| compound | space group | system | theory | remark | result | expt. |
|---|---|---|---|---|---|---|
| AgCrO3F | C2/m, no. 12 | - | r2SCAN+D3(BJ) | - | a 9.117 Å; unit-cell parameter b 7.613 Å; unit cell dimension c 4.851 Å; cell angle beta (conventional cell) 96.55 deg | - |
| rhombohedral InSe | - | - | HSE06+D3 | - | a 4.028 Å; unit cell dimension c 25.68 Å | a = 4.002, c = 24.961 Å (gamma polytype, rhombohedral, X-ray diffraction) |
| TiNb2 | I4/mmm, no. 139 | - | r2SCAN meta-GGA | - | a 3.309 Å; unit cell dimension c 9.698 Å | - |
| BaCaSn2O6 | Pmn21, no. 31 | - | r2SCAN meta-GGA | - | a 8.077 Å; unit-cell parameter b 5.786 Å; unit cell dimension c 5.718 Å | - |
| HfZrTaSe6 | P3m1 | Nb substituting for Ta, 1 in 4 | r2SCAN+D3(BJ) | - | a 3.677 Å; unit cell dimension c 18.59 Å; ⟨dNN⟩ (dopant site, 6-fold coordination) 2.645 Å; relative variation of the volume per atom 0.069 % | - |
| Zr2ZnN | R-3m, no. 166 | hafnium replacing zirconium, 1-in-14 replacement | r2SCAN meta-GGA | - | a 3.274 Å; unit cell dimension c 20.71 Å; ⟨dNN⟩ (dopant site, 3-fold coordination) 2.197 Å; relative variation of the volume per atom -0.364 % | - |
| AgZn2AlO4 | I-42m | Cl substituting for O, 1 in 20 | r2SCAN meta-GGA | - | a 4.851 Å; unit cell dimension c 8.533 Å; ⟨dNN⟩ (dopant site, 3-fold coordination) 2.417 Å; relative variation of the volume per atom 3.614 % | - |
| Ti3Co4Al | P4/mmm, no. 123 | gallium replacing aluminum, 1-in-4 replacement | r2SCAN meta-GGA | - | a 4.175 Å; unit cell dimension c 5.898 Å; ⟨dNN⟩ (dopant site, 8-fold coordination) 2.576 Å; relative variation of the volume per atom -0.042 % | - |
| YCrO4F | C2/m | Br substituting for O (site 1 of 3), 1 in 16 | HSE06 hybrid DFT | - | a 9.145 Å; unit-cell parameter b 7.132 Å; unit cell dimension c 6.932 Å; d_avg (doped site to nearest atom) 2.280 Å; relative variation of the volume per atom 3.998 % | - |
| LaRhP | I41md, no. 109 | barium replacing lanthanum, 1-in-10 replacement | r2SCAN meta-GGA | - | a 4.174 Å; unit cell dimension c 14.30 Å; ⟨dNN⟩ (dopant site, 12-fold coordination) 3.248 Å; relative variation of the volume per atom 1.051 % | - |
| Ta4CuTe4Se4 | I-4m2 | - | r2SCAN meta-GGA | - | a 7.677 Å; unit cell dimension c 10.86 Å | - |
| Pt3Ag2 | P1, no. 1 | magnesium replacing silver (site 3 of 4), 1-in-12 replacement | r2SCAN meta-GGA | - | a 4.892 Å; unit-cell parameter b 4.886 Å; unit cell dimension c 7.449 Å; ⟨dNN⟩ (dopant site, 12-fold coordination) 2.807 Å; relative variation of the volume per atom -0.285 % | - |
| Pt2B | P63/mmc, no. 194 | zirconium replacing platinum, 1-in-16 replacement | r2SCAN meta-GGA | - | a 2.989 Å; unit cell dimension c 10.23 Å; ⟨dNN⟩ (dopant site, 3-fold coordination) 2.631 Å; relative variation of the volume per atom 2.856 % | - |
| Li4TeO5 | P-1, no. 2 | magnesium replacing lithium (site 2 of 5), 1-in-16 replacement | r2SCAN meta-GGA | - | a 5.127 Å; unit-cell parameter b 5.128 Å; unit cell dimension c 7.885 Å; ⟨dNN⟩ (dopant site, 4-fold coordination) 2.058 Å; relative variation of the volume per atom 1.675 % | - |
| β′-LiNiPO4 | - | antimony replacing phosphorus, 1-in-6 replacement | r2SCAN meta-GGA | - | a 5.439 Å; unit-cell parameter b 8.248 Å; unit cell dimension c 6.120 Å; ⟨dNN⟩ (dopant site, 4-fold coordination) 1.875 Å; relative variation of the volume per atom 3.546 % | - |
| L12 TiPt3 | Pm-3m, no. 221 | yttrium replacing platinum, 1-in-24 replacement | r2SCAN meta-GGA | - | a 3.950 Å; ⟨dNN⟩ (dopant site, 12-fold coordination) 2.870 Å; relative variation of the volume per atom 2.245 % | - |
| AgGaTe2 | I-42d | As substituting for Te, 25% As | r2SCAN meta-GGA | - | a 6.258 Å; unit cell dimension c 11.75 Å; ⟨dNN⟩ (dopant site, 4-fold coordination) 2.480 Å; relative variation of the volume per atom -6.382 % | - |
| La2Cu3AuAs4 | P-4m2, no. 115 | - | DFT (PBEsol) | - | a 4.382 Å; unit cell dimension c 9.706 Å | - |
| Ni2Mo3O8 | P63mc, no. 186 | niobium replacing molybdenum, 1-in-6 replacement | r2SCAN meta-GGA | doubtful: the cells may differ in a second way, such as a distortion that only some of them made, so their differences needn't come from the stated change | a 5.814 Å; unit cell dimension c 9.951 Å; ⟨dNN⟩ (dopant site, 6-fold coordination) 2.034 Å; relative variation of the volume per atom 2.282 % | - |
| MgAu6 | P4/mmm | - | r2SCAN meta-GGA | - | a 4.011 Å; unit cell dimension c 8.165 Å | - |
| CsAuCdTe2 | C2/m, no. 12 | iodine replacing tellurium, 1-in-12 replacement | DFT (PBEsol) | - | a 6.932 Å; unit-cell parameter b 14.56 Å; unit cell dimension c 7.055 Å; ⟨dNN⟩ (dopant site, 3-fold coordination) 2.957 Å; relative variation of the volume per atom 0.828 % | - |
| ZnTe | F-43m, no. 216 | carbon replacing zinc, 1-in-16 replacement | r2SCAN meta-GGA | - | a 6.080 Å; ⟨dNN⟩ (dopant site, 4-fold coordination) 2.454 Å; relative variation of the volume per atom -1.625 % | - |
| B5N3As2 | Cm, no. 8 | tellurium replacing arsenic (site 1 of 2), 1-in-6 replacement | r2SCAN meta-GGA | - | a 9.550 Å; unit-cell parameter b 2.928 Å; unit cell dimension c 7.271 Å; ⟨dNN⟩ (dopant site, 4-fold coordination) 2.147 Å; relative variation of the volume per atom 2.733 % | - |
| Mg2PdAu8 | C2/m, no. 12 | - | r2SCAN meta-GGA | - | a 14.78 Å; unit-cell parameter b 4.063 Å; unit cell dimension c 6.509 Å; calculated density 15.28 g cm⁻³; avg. NN distance rNN 2.833 Å; cell angle beta (conventional cell) 105.8 deg | - |